{"formula": "tetragonal Co2AlSn", "sg": "No. 123", "case": "P4/mmm chemical order, 33% hetero-pairs", "xc": "PBEsol", "lattice parameter a [angstrom]": 4.192, "unit-cell edge length c [angstrom]": 2.977, "theoretical density [g/cm^3]": 8.366, "average nearest-neighbor distance [angstrom]": 2.545}
{"formula": "monoclinic C3H5N5", "sg": "No. 14", "case": "under 1 GPa pressure", "xc": "r2SCAN+D3(BJ)", "lattice parameter a [angstrom]": 6.946, "unit-cell parameter b [angstrom]": 6.681, "unit-cell edge length c [angstrom]": 9.711, "theoretical density [g/cm^3]": 1.727, "average nearest-neighbor distance [angstrom]": 1.165, "shortest H nearest-neighbour distance [angstrom]": 1.026}
{"formula": "hexagonal Ni8CuAu3", "sg": "No. 187", "case": "under 1.5 GPa pressure", "xc": "PBEsol", "lattice parameter a [angstrom]": 4.161, "unit-cell edge length c [angstrom]": 9.874, "theoretical density [g/cm^3]": 12.61, "average nearest-neighbor distance [angstrom]": 2.401, "shortest Cu nearest-neighbour distance [angstrom]": 2.348, "longest Cu–neighbour distance in the first coordination sphere [angstrom]": 2.679}
{"formula": "orthorhombic FeBi2O6", "sg": "No. 58", "case": "under 5 GPa pressure", "xc": "r2SCAN", "lattice parameter a [angstrom]": 5.332, "unit-cell parameter b [angstrom]": 5.449, "unit-cell edge length c [angstrom]": 8.437, "theoretical density [g/cm^3]": 7.719, "average nearest-neighbor distance [angstrom]": 1.929, "shortest Bi nearest-neighbour distance [angstrom]": 2.185}
{"formula": "WV4", "sg": "I4/m", "case": "+1% biaxial strain in the (001) plane", "xc": "r2SCAN", "lattice parameter a [angstrom]": 6.819, "unit-cell edge length c [angstrom]": 3.005, "theoretical density [g/cm^3]": 9.210, "average nearest-neighbor distance [angstrom]": 2.613, "shortest V nearest-neighbour distance [angstrom]": 2.608, "longest V–neighbour distance in the first coordination sphere [angstrom]": 3.059}
{"formula": "Ta11Cr", "sg": "Cmmm", "case": "+0.8% biaxial strain in the (001) plane", "xc": "r2SCAN", "lattice parameter a [angstrom]": 4.671, "unit-cell parameter b [angstrom]": 13.98, "unit-cell edge length c [angstrom]": 6.496, "theoretical density [g/cm^3]": 15.98, "average nearest-neighbor distance [angstrom]": 2.794, "shortest Cr nearest-neighbour distance [angstrom]": 2.747}
{"formula": "monoclinic ordered Hf0.5Zr0.25Ti0.25Si", "sg": "No. 6", "case": "uniaxial strain ∥ [100]: -1.5%", "xc": "r2SCAN", "lattice parameter a [angstrom]": 5.122, "unit-cell parameter b [angstrom]": 3.753, "unit-cell edge length c [angstrom]": 6.850, "theoretical density [g/cm^3]": 7.673, "average nearest-neighbor distance [angstrom]": 2.546, "shortest Zr nearest-neighbour distance [angstrom]": 2.686}
{"formula": "tetragonal Ca5Bi2O2", "sg": "No. 123", "xc": "HSE06", "lattice parameter a [angstrom]": 4.789, "unit-cell edge length c [angstrom]": 9.517, "theoretical density [g/cm^3]": 4.947, "average nearest-neighbor distance [angstrom]": 2.563, "shortest Ca nearest-neighbour distance [angstrom]": 2.261, "longest Ca–neighbour distance in the first coordination sphere [angstrom]": 2.424}
{"formula": "monoclinic SrMg3PbN4", "sg": "No. 8", "case": "uniaxial strain ∥ [001]: -1.5%", "xc": "r2SCAN", "lattice parameter a [angstrom]": 12.01, "unit-cell parameter b [angstrom]": 3.511, "unit-cell edge length c [angstrom]": 8.466, "theoretical density [g/cm^3]": 5.388, "average nearest-neighbor distance [angstrom]": 2.143, "shortest N nearest-neighbour distance [angstrom]": 2.018}
{"formula": "orthorhombic CoNi3Si8", "sg": "No. 65", "case": "(010) biaxial strain, ε = +0.75%", "xc": "r2SCAN", "lattice parameter a [angstrom]": 7.615, "unit-cell parameter b [angstrom]": 10.61, "unit-cell edge length c [angstrom]": 3.810, "theoretical density [g/cm^3]": 4.961, "average nearest-neighbor distance [angstrom]": 2.303, "shortest Co nearest-neighbour distance [angstrom]": 2.290}
{"formula": "monoclinic C14H20CuF12N2O2", "sg": "No. 13", "xc": "r2SCAN+D3(BJ)", "lattice parameter a [angstrom]": 11.82, "unit-cell parameter b [angstrom]": 6.802, "unit-cell edge length c [angstrom]": 13.99, "theoretical density [g/cm^3]": 1.843, "average nearest-neighbor distance [angstrom]": 1.201, "∠(a, c) of the conventional cell [degrees]": 120.1, "expt.": "a = 12.078 Å (single crystal, 295 K, single-crystal X-ray diffraction, on the paper's own axes)"}
{"formula": "monoclinic CaLaY2Te4", "sg": "No. 10", "xc": "r2SCAN", "lattice parameter a [angstrom]": 7.715, "unit-cell parameter b [angstrom]": 4.431, "unit-cell edge length c [angstrom]": 7.725, "theoretical density [g/cm^3]": 5.777, "average nearest-neighbor distance [angstrom]": 3.112}
{"formula": "tetragonal Ba4Sn3O10", "sg": "No. 139", "xc": "r2SCAN", "lattice parameter a [angstrom]": 4.147, "unit-cell edge length c [angstrom]": 29.84, "theoretical density [g/cm^3]": 6.895, "average nearest-neighbor distance [angstrom]": 2.237}
{"formula": "Pd5AuSn4", "sg": "Immm", "xc": "r2SCAN", "lattice parameter a [angstrom]": 3.629, "unit-cell parameter b [angstrom]": 8.483, "unit-cell edge length c [angstrom]": 12.54, "theoretical density [g/cm^3]": 10.36, "average nearest-neighbor distance [angstrom]": 2.727}
{"formula": "orthorhombic Li3Ag2Cu", "sg": "No. 38", "case": "(001) biaxial strain, ε = -3%", "xc": "r2SCAN", "lattice parameter a [angstrom]": 4.321, "unit-cell parameter b [angstrom]": 2.737, "unit-cell edge length c [angstrom]": 14.97, "theoretical density [g/cm^3]": 5.628, "average nearest-neighbor distance [angstrom]": 2.668, "shortest Ag nearest-neighbour distance [angstrom]": 2.649}
{"formula": "orthorhombic Zr6FeCd5", "sg": "No. 71", "xc": "r2SCAN", "lattice parameter a [angstrom]": 4.864, "unit-cell parameter b [angstrom]": 7.073, "unit-cell edge length c [angstrom]": 14.39, "theoretical density [g/cm^3]": 7.815, "average nearest-neighbor distance [angstrom]": 2.848, "shortest Zr nearest-neighbour distance [angstrom]": 2.677}
{"formula": "PtSn4-type IrSn4", "xc": "r2SCAN", "lattice parameter a [angstrom]": 6.351, "unit-cell parameter b [angstrom]": 11.61, "unit-cell edge length c [angstrom]": 6.304, "theoretical density [g/cm^3]": 9.535, "average nearest-neighbor distance [angstrom]": 2.761, "shortest Ir nearest-neighbour distance [angstrom]": 2.761}
{"formula": "tetragonal ordered Hf0.5Zr0.5O2", "sg": "No. 88", "case": "(001) biaxial strain, ε = +0.5%", "xc": "PBEsol", "lattice parameter a [angstrom]": 5.074, "unit-cell edge length c [angstrom]": 10.29, "theoretical density [g/cm^3]": 8.371, "average nearest-neighbor distance [angstrom]": 2.064, "shortest Hf nearest-neighbour distance [angstrom]": 2.061, "longest Hf–neighbour distance in the first coordination sphere [angstrom]": 2.061}
{"formula": "rhombohedral ZnMn2TiO6", "sg": "No. 146", "xc": "HSE06", "lattice parameter a [angstrom]": 5.027, "unit-cell edge length c [angstrom]": 14.07, "theoretical density [g/cm^3]": 5.162, "average nearest-neighbor distance [angstrom]": 1.912, "shortest Mn nearest-neighbour distance [angstrom]": 1.877, "longest Mn–neighbour distance in the first coordination sphere [angstrom]": 2.269}
{"formula": "CoPd2", "sg": "Immm", "case": "+0.75% biaxial strain in the (001) plane", "xc": "PBEsol", "lattice parameter a [angstrom]": 2.700, "unit-cell parameter b [angstrom]": 3.730, "unit-cell edge length c [angstrom]": 8.028, "theoretical density [g/cm^3]": 11.17, "average nearest-neighbor distance [angstrom]": 2.621, "shortest Co nearest-neighbour distance [angstrom]": 2.646}
{"formula": "orthorhombic KAsZr2O6", "sg": "No. 38", "case": "under 6 GPa pressure", "xc": "r2SCAN", "lattice parameter a [angstrom]": 8.137, "unit-cell parameter b [angstrom]": 5.691, "unit-cell edge length c [angstrom]": 5.899, "theoretical density [g/cm^3]": 4.771, "average nearest-neighbor distance [angstrom]": 2.039, "mean distance between the zirconium site and the 6 closest atoms [angstrom]": 2.079}
{"formula": "monoclinic CsK2TlCl4", "sg": "No. 10", "case": "(010) biaxial strain, ε = +1%", "xc": "r2SCAN", "lattice parameter a [angstrom]": 7.997, "unit-cell parameter b [angstrom]": 4.528, "unit-cell edge length c [angstrom]": 8.123, "theoretical density [g/cm^3]": 3.330, "average nearest-neighbor distance [angstrom]": 3.197, "shortest K nearest-neighbour distance [angstrom]": 3.119}
{"formula": "hexagonal U2Ni3Al", "sg": "No. 194", "case": "uniaxial strain ∥ [11-20]: +0.8%", "xc": "PBEsol", "lattice parameter a [angstrom]": 5.143, "unit-cell edge length c [angstrom]": 7.610, "theoretical density [g/cm^3]": 12.87, "average nearest-neighbor distance [angstrom]": 2.506, "shortest U nearest-neighbour distance [angstrom]": 2.627, "longest U–neighbour distance in the first coordination sphere [angstrom]": 3.219}
{"formula": "triclinic C4H6Cl10Ge4", "sg": "No. 2", "case": "uniaxial strain ∥ [010]: +1%", "xc": "HSE06+D3", "lattice parameter a [angstrom]": 6.369, "unit-cell parameter b [angstrom]": 8.641, "unit-cell edge length c [angstrom]": 9.335, "theoretical density [g/cm^3]": 2.336, "average nearest-neighbor distance [angstrom]": 1.669, "shortest C nearest-neighbour distance [angstrom]": 1.093}